First-principles data

- (001)-oriented monoclinic intermetallic Hf2RuAu6 surface (C2/m, No. 12), thickness t = 12.4 Å: HSE12s calculated Eg 0.00 eV
- trigonal manganese chromium oxide (MnCr2O8) (P-3, No. 147), freestanding sheet, 2L: LDA calculated Eg 1.16 eV
- tetragonal intermetallic Mn3CoAl4 (P4/mmm, No. 123): r2SCAN DOS near EF (about ±0.4 eV) 0.469 states/eV per atom, degree of spin polarisation around EF -32.67 %, highest spin moment of any atom 2.894 μB
- orthorhombic PdPS (Pbcn, No. 60), freestanding sheet, 2L: rVV10 ionisation energy 5.83 eV
- tetragonal vanadium palladium arsenide (VPd5As) (P4/mmm, No. 123), Zn_Pd (11-fold site), on 1 of 20 sublattice sites: HSE06 DOS near EF (about ±0.4 eV) 0.263 states/eV per atom, degree of spin polarisation around EF 28.08 %, total magnetic moment per cell 10.08 μB, highest spin moment of any atom 2.484 μB
- monoclinic aluminum indium oxide (Al3InO6) (C2/m, No. 12): PBEsol hole effective mass (harmonic mean over directions) 1.817 m_e, Hill-averaged shear modulus GH 73.54 GPa, E_VRH 193.6 GPa, highest phonon frequency at q = 0 for the cell used in the calculation 884.7 cm^-1, VRH Poisson's ratio 0.316, polycrystalline longitudinal elastic wave velocity vl 7.467 km/s
- cubic gold bismuth arsenide (AuBiAs) (P213, No. 198), Bi_i[0], 24-atom simulation cell: r2SCAN DOS near EF (about ±0.4 eV) 0.364 states/eV per atom
- mcbirneyite (Cu3V2O8), P_V, on 1 of 4 sublattice sites: HISS calculated largest Eg near the Fermi energy 3.851 eV, calculated HOMO-LUMO energy gap ΔEHL 3.851 eV, total magnetic moment per cell 6 μB, highest spin moment of any atom 0.811 μB; vs measured: undoped Cu3V2O8 (P-1): band gap 2.18 eV (powder, diffuse reflectance)
- TaAlB (Cmcm), (001) surface, 4.6 Å film: r2SCAN E_surf 2.62 J/m^2
- tetragonal intermetallic Ba3Mg2Zn (P4/mmm, No. 123): MACE-MPA-0 (machine-learned potential) elastic stiffness constant C44 18.67 GPa, VRH Poisson's ratio 0.208, polycrystalline longitudinal elastic wave velocity vl 3.175 km/s, isotropic aggregate VS 1.929 km/s, elastic Debye temperature θD 187.8 K
- Ca6GaAl (I4/mmm), (100) surface, 13.1 Å film: MACE-MPA-0 (machine-learned potential) E_surf 0.52 J/m^2
- ilmenite-type ZnTiO3, Ag_Zn, on 1 of 8 sublattice sites: LDA (remark: doubtful: it includes the strain energy of another functional's geometry) substitution energy E_sub 3.83 eV